Simulation summary

formula	space group	case	theory	result	measured
Hf2SnO	#43	external pressure of 6 GPa	DFT-r2SCAN	DOS near E_F (about ±0.2 eV) 0.226 states/eV per atom	-
CaWO4	#88	uniaxial [001] strain of -3%	MACE-MPA-0 (machine-learned potential)	volume 13.5 Å^3/atom	unstrained CaWO4 (I41/a): volume = 13.02 Å³/atom (298 K, diffraction)